Calculated properties

tetragonal LaScO [P4/nmm, No. 129]; MACE-MPA-0 (machine-learned potential); Hill-averaged shear modulus GH 13.93 GPa; VRH-averaged elastic modulus E 37.32 GPa; elastic constant C11 67.96 GPa; elastic constant C12 43.39 GPa; elastic constant C13 22.31 GPa; elastic constant C33 49.76 GPa
trigonal Li₂NiO₂ [P3̄m1, No. 164], spins parallel; GGA-PBEsol; a 3.104 angstrom; c-axis length 4.932 angstrom; volumetric mass density 4.220 g/cm3; ⟨dNN⟩ 1.935 angstrom; vs experimental value: Li2NiO2 (P-3m1): a = 3.095, c = 5.07 Å (powder neutron diffraction)
MgCd2HgS4 [I-42m], +0.8% uniaxial strain along [100]; r2SCAN meta-GGA; V/N 25 Å^3/atom
monoclinic BaScAgSe₃ [P2₁/m, No. 11]; GGA-PBEsol; calculated direct band gap 0.626 eV
YRh2Zn3 [P6/mmm]; HSE06 hybrid DFT; heat of formation -0.7 eV/atom
orthorhombic HfIr₆Sn [Cmmm, No. 65], Cmmm order; r2SCAN meta-GGA; volumetric mass density 19.51 g/cm3; ⟨dNN⟩ 2.769 angstrom; a 5.593 angstrom; b lattice parameter 16.78 angstrom; c-axis length 7.894 angstrom
cubic CdHfPd₂ [Fm3̄m, No. 225]; GGA-PBEsol; lowest ω_opt(Γ) (< 0 if imaginary) 111.6 1/cm
tetragonal Y₂PN₂ [I4/mmm, No. 139]; GGA-PBEsol; electronic density of states near the Fermi level (within about 0.2 eV) 0.430 states/eV per atom